Simulation summary

Task: estimate the GGA-PBEsol result for PbHgSSe (space group P3m1).
Answer: energy of formation -0.34 eV per atom

Task: estimate the GGA-PBEsol result for CsZn4P2As (space group P4/mmm).
Answer: shear modulus (Hill average) 25.20 GPa, Young's modulus (Hill average) 63.14 GPa, elastic constant C33 59.76 GPa, elastic constant C44 22.55 GPa, Poisson's ratio (Hill average) 0.253 and longitudinal speed of sound in a polycrystal 3.841 km/s

Q: What does GGA-PBEsol give for CaAg4Sb2 (space group R-3m)?
A: The lowest optical phonon at the zone centre (negative if imaginary) is 49.40 cm⁻¹.

Task: estimate the r²SCAN result for Mg2TiGeO6 (space group R3).
Answer: volume 10.0 Å³ per atom

Task: estimate the r²SCAN result for Cu2HfP2 (space group P-3m1).
Answer: lattice constant a 3.781 Å, lattice constant c 6.135 Å, density 8.033 g/cm³, mean distance to the nearest neighbour 2.371 Å, shortest distance from Cu to its first shell of neighbours 2.299 Å and longest distance from Cu to its first shell of neighbours 2.381 Å
In the lab, it shows a = 3.799, c = 6.16 Å (powder).

Task: estimate the r²SCAN result for SnGeC3Si (space group Cm) (remark: doubtful: the cell and its end members may not have kept one structure).
Answer: energy of mixing from SnGe4Si and SnC4Si in the Cm structure 41.89 meV/atom

Task: estimate the r2SCAN+rVV10 result for HfSn2O6 (space group Cm) (remark: doubtful: it includes the strain energy of another functional's geometry).
Answer: energy of formation -2.54 eV per atom

Q: What does vdW-DF3-opt1 give for BaSrPtZn (space group R3m)?
A: The volume is 33.4 Å³ per atom.

Task: estimate the r²SCAN result for Au2P2TeSe3 (space group P1).
Answer: computed band gap 0.00 eV

Q: What does PET-OMAD-S (machine-learned potential) give for ordered Cs0.5Li0.5H2N (space group Pm)?
A: The lowest optical phonon at the zone centre (negative if imaginary) is -495.8 cm⁻¹.

Q: What does r²SCAN give for ordered Mg0.5Zn0.5SiSb1.5P0.5 (space group P1) (+1.6% [001] uniaxial strain, lateral dimensions fixed)?
A: The lowest optical phonon at the zone centre (negative if imaginary) is 64.63 cm⁻¹.

Task: estimate the GGA-PBEsol result for CaNi3ZnAl (space group P2/m).
Answer: density of states within about 0.2 eV of the Fermi level 0.564 states/eV per atom

Q: What does GGA-PBEsol give for Ti3ZnAl3Si2 (space group P-62m) (cell parameters taken from Sc3ZnAl3Si2)?
A: The net moment is 0.05 μB per atom.

Task: estimate the GGA-PBEsol result for ordered Mg0.5Zn0.5Se0.5S0.5 (space group P1) ((001) biaxial strain, ε = +1.2%).
Answer: volume 22.2 Å³ per atom

Task: estimate the rMS-RPBEl result for WC-type zirconium monosulfide ((10-10) biaxial strain, ε = +1%).
Answer: density of states within about 0.2 eV of the Fermi level 0.082 states/eV per atom, energy relative to the unstrained cell 2.691 meV/atom and mean in-plane stress, positive in tension 2.589 GPa

Q: What does r²SCAN give for cesium nitrite (CsNO2) (space group C2) (remark: without LO-TO splitting)?
A: The top optical phonon is 1352 cm⁻¹.

Task: estimate the GGA-PBEsol result for Hf2GaSi3 (space group R-3m).
Answer: volume 15.4 Å³ per atom

Task: estimate the HSE06+D3(BJ) result for Zn2TeCl2 (space group C2/m).
Answer: computed band gap 0.00 eV

Q: What does HISS give for distrontium cuprate (Sr2CuO3) (space group Immm) (+2% [001] uniaxial strain, lateral dimensions fixed)?
A: The computed band gap is 0.00 eV.
As measured, unstrained Sr2CuO3 (single-chain cuprate, Immm) has a band gap of 1.5 eV.

Task: estimate the GGA-PBEsol result for LaCo2SnSi (space group I4mm).
Answer: elastic constant C33 134.2 GPa, elastic constant C44 80.01 GPa, Poisson's ratio (Hill average) 0.280, longitudinal speed of sound in a polycrystal 5.041 km/s, transverse speed of sound in a polycrystal 2.786 km/s and elastic Debye temperature 354.9 K

Task: estimate the BLYP+U result for wolframite nickel tungstate ((100) biaxial strain, ε = +3%) (remark: not the ground state).
Answer: net moment 0.33 μB per atom

Q: What does GGA-PBEsol give for NiAs-type titanium arsenide?
A: The resistivity from phonons at 300 K (in the basal plane) is 51.02 μΩ cm, the resistivity from phonons at 300 K (along c) is 24.66 μΩ cm, the electron-phonon coupling constant λ is 0.344 and the electrons' mean free path at 300 K is 3.606 nm.

Task: estimate the r²SCAN result for Zr3RhNi2 (space group P4/mmm) (remark: without LO-TO splitting).
Answer: top optical phonon 187 cm⁻¹

Q: What does PET-OMAD-S (machine-learned potential) give for hexagonal diamond silicon ((11-20) biaxial strain, ε = -2%) (remark: without LO-TO splitting)?
A: The top optical phonon is 511 cm⁻¹.
Experimentally, unstrained Si (4-layer polytype, P63/mmc) has a highest zone-centre phonon of 516 cm⁻¹ (powder, Raman at room temperature).